DFT results

| compound | symmetry | system | experiment | method | remark | result |
|---|---|---|---|---|---|---|
| cubic IrCu$_{3}$ | I4$_{1}$32, no. 214 | - | - | DFT-r2SCAN | - | density 12.94 g/cm³; energy above competing phases 51 meV/atom; cohesive energy 4.65 eV/atom; states at Fermi level 0.70 per eV per atom |
| orthorhombic ZrAgCd | Pnma, no. 62 | - | - | DFT-r2SCAN | - | net moment 0.00 μB/atom |
| rhombohedral Li$_{3}$GaO$_{3}$ | R$\bar{3}$, no. 148 | - | - | DFT-HSE06 | - | computed least direct gap 5.81 eV; computed band gap with spin-orbit coupling 5.81 eV |
| SiSe2 | P-3m1 | - | SiSe2 (Ibam): volume = 28.25 Å³/atom (diffraction) | optB86b-vdW | - | volume 21.7 Å³/atom |
| rhombohedral EuB$_{2}$O$_{4}$ (europium(II) metaborate) | R$\bar{3}$, no. 148 | - | - | DFT-r2SCAN | the magnetic order is undecided | net moment 1.00 μB/atom |
| CaAlCrO4 | P-1 | (101) surface | - | DFT-r2SCAN | - | surface energy 1.24 J/m2 |
| orthorhombic K$_{2}$MgAu$_{9}$ | Pmm2, no. 25 | - | - | DFT-PBEsol | - | volume 20.9 Å³/atom |
| cubic Eu$_{2}$RuH$_{6}$ | Fm$\bar{3}$m, no. 225 | - | - | r2SCAN+rVV10 | - | net moment 1.56 μB/atom |